According to PBEsol, Hf2Pd [I4/mmm] (under biaxial strain of -0.5% in the (001) plane) has a lattice parameter along the a axis of 3.243 angstrom, a unit cell dimension c of 10.71 angstrom, a D_calc of 13.67 g/cc, an average nearest-neighbor distance of 2.848 angstrom, a d_min(Pd–first shell) of 2.848 angstrom and a longest Pd–X distance (X = first-shell neighbor) of 2.848 angstrom. Experimentally, unstrained Hf2Pd (I4/mmm) has a = 3.251, c = 11.061 Å (diffraction). According to PBEsol, Nowotny–Juza LiMgAs has a lattice parameter along the a axis of 6.163 angstrom, a D_calc of 3.013 g/cc, an average nearest-neighbor distance of 2.669 angstrom, a d_min(As–first shell) of 2.669 angstrom and a longest As–X distance (X = first-shell neighbor) of 2.669 angstrom. Measurements on LiMgAs (F-43m) find a = 6.21 Å. According to PBEsol, rutile-type ZnF2 (pressure: 16 GPa) has a lattice parameter along the a axis of 4.501 angstrom, a unit cell dimension c of 3.075 angstrom, a D_calc of 5.510 g/cc, an average nearest-neighbor distance of 1.926 angstrom, a d_min(F–first shell) of 1.926 angstrom and a longest F–X distance (X = first-shell neighbor) of 1.986 angstrom. In experiments on ZnF2 (P42/mnm) at ambient pressure, a = 4.703, c = 3.134 Å (296 K). In experiments on ZnF2 (rutile, P42/mnm) at ambient pressure, the density is 4.95 g/cm³ (296 K, X-ray density). According to PBEsol, HfTaCN [P4/mmm] has a lattice parameter along the a axis of 3.153 angstrom, a unit cell dimension c of 4.492 angstrom, a D_calc of 14.33 g/cc and an average nearest-neighbor distance of 2.229 angstrom. At the PBEsol level, zinc-blende InP (under biaxial strain of +2% in the (111) plane) shows a lattice parameter along the a axis of 5.935 angstrom, a D_calc of 4.635 g/cc, an average nearest-neighbor distance of 2.551 angstrom, a d_min(P–first shell) of 2.551 angstrom, a longest P–X distance (X = first-shell neighbor) of 2.577 angstrom and a strain perpendicular to the (111) plane of -1.174 %. In the lab, unstrained InP (zinc blende, F-43m) shows a = 5.86 Å (powder XRD). In the lab, unstrained InP (zincblende, F-43m) shows a density of 4810 kg/m³ (298 K). At the PBEsol level, NbO [Pm-3m] shows a lattice parameter along the a axis of 4.188 angstrom, a D_calc of 7.384 g/cc, an average nearest-neighbor distance of 2.094 angstrom, a d_min(O–first shell) of 2.094 angstrom and a longest O–X distance (X = first-shell neighbor) of 2.094 angstrom. When NbO (Pm-3m) is measured, a = 4.211 Å (cubic) and the density is 7.3 g/cm³ (cubic, theoretical density). According to PBEsol, InAl2N3 [P3m1] (under biaxial strain of +1.5% in the (0001) plane) has a lattice parameter along the a axis of 3.276 angstrom, a unit cell dimension c of 7.955 angstrom, a D_calc of 4.735 g/cc, an average nearest-neighbor distance of 1.929 angstrom, a d_min(N–first shell) of 1.864 angstrom and a longest N–X distance (X = first-shell neighbor) of 2.172 angstrom. According to PBEsol, InGaP2 [P3m1] (+1.2% uniaxial deformation along [0001]) has a lattice parameter along the a axis of 3.973 angstrom, a unit cell dimension c of 6.670 angstrom, a D_calc of 4.488 g/cc, an average nearest-neighbor distance of 2.413 angstrom, a d_min(Ga–first shell) of 2.371 angstrom and a longest Ga–X distance (X = first-shell neighbor) of 2.416 angstrom. According to r2SCAN, half-Heusler LiAlSi (pressure: 10 GPa) has a lattice parameter along the a axis of 5.683 angstrom, a D_calc of 2.244 g/cc, an average nearest-neighbor distance of 2.461 angstrom, a d_min(Si–first shell) of 2.461 angstrom, a longest Si–X distance (X = first-shell neighbor) of 2.461 angstrom and a (V − V0)/V0 of -11.09 %. In experiments on LiAlSi (MgAgAs type, F-43m) at ambient pressure, a = 5.922 Å. At the PBEsol level, D022 TiAl3 [I4/mmm] shows a lattice parameter along the a axis of 3.815 angstrom, a unit cell dimension c of 8.559 angstrom, a D_calc of 3.434 g/cc, an average nearest-neighbor distance of 2.698 angstrom and an average distance d_avg from Ti to the 12 nearest atoms of 2.810 angstrom. When it is measured, a = 3.85, c = 8.59 Å (D0_22) and the density is 3.36 g/cm³. At the PBEsol level, Mg3ZnO4 [P4/mmm] (under biaxial strain of -0.8% in the (001) plane) shows a lattice parameter along the a axis of 2.968 angstrom, a unit cell dimension c of 8.503 angstrom, a D_calc of 4.484 g/cc, an average nearest-neighbor distance of 2.099 angstrom, a d_min(O–first shell) of 2.099 angstrom and a longest O–X distance (X = first-shell neighbor) of 2.147 angstrom. According to PBEsol, NaCl-type LaP has a lattice parameter along the a axis of 5.976 angstrom, a D_calc of 5.288 g/cc, an average nearest-neighbor distance of 2.988 angstrom and an average distance d_avg from P to the 6 nearest atoms of 2.988 angstrom. As measured, it has a = 6.02 Å (cubic) and a density of 5.22 g/cm³.